DFT results

formula  symmetry  system  functional  remark  result  observed
YInGeSiO$_7$  No. 1  (001) plane strained biaxially by +2%  DFT (PBE)  -  maximum first-shell Ge–neighbour separation r$_{max}$ 1.776 Å; strain component in the direction normal to (001) -1.821 %  -
CrTaSe$_2$Te$_2$  No. 187  -  r2SCAN meta-GGA  not the ground state  density of states N(E) averaged over approximately E$_F$ ± 0.2 eV 0.739 states/eV per atom; degree of spin polarisation around E$_F$ 28.65 %; maximum local spin moment 2.777 Bohr magnetons  -
Co$_5$Cu  No. 189  -  DFT (PBEsol)  -  average volume per atom 10 Å³/atom  -
θ-Al2O3  C2/m  -1% biaxial strain in the (001) plane  DFT (PBEsol)  -  lattice constant a 11.69 Å; lattice constant b 2.892 Å; unit-cell edge length c 5.669 Å; calculated density 3.642 g/cm3; mean nearest-neighbour distance 1.786 Å; smallest first-neighbour distance of oxygen 1.755 Å  Al2O3 (C2/m): a = 11.86, c = 5.63 Å (powder, X-ray diffraction, on the paper's own axes); unstrained Al2O3 (θ, C2/m): density 3600 kg/m³, or 3.6 g/cm³ (approximate value)
Li$_2$CuTeS$_3$I  No. 8  (010) plane strained biaxially by +1%  DFT (PBEsol)  -  average electron effective mass 0.38 m₀  -
MoCrSb$_4$  No. 10  -  DFT (PBEsol)  -  average volume per atom 22 Å³/atom  -
Cd5Mg5S2Se8  Cm  -  PET-MAD-S 1.6 (machine-learned potential)  without LO-TO splitting  highest-frequency Γ mode without LO–TO splitting 358 cm⁻¹  -
Ga$_2$AsCl  No. 31  strained +3.38% in shear between [001] and [010]  LAK  -  calculated direct band gap 0.955 eV  -
CdZnSeTe  No. 25  -  BLYP+D3  -  calculated VBM–CBM gap 0.5 eV  -
SiCu3  Pm-3m  on the lattice of PtCu3  DFT (PBE)  without LO-TO splitting  highest-frequency Γ mode without LO–TO splitting 216 cm⁻¹  -
ordered GaP$_{0.5}$As$_{0.5}$  No. 31  +2% (001) biaxial strain, out-of-plane dimension fixed  LDA+SOC  -  direction-averaged hole mass m$_h$ (harmonic mean) 0.091 m₀  -
YTaO$_4$ (yttrium tantalate)  No. 115  at 2 GPa  r2SCAN meta-GGA  -  average volume per atom 11 Å³/atom  YTaO4 (P2/c) at ambient pressure: volume 12.22 Å³/atom (diffraction)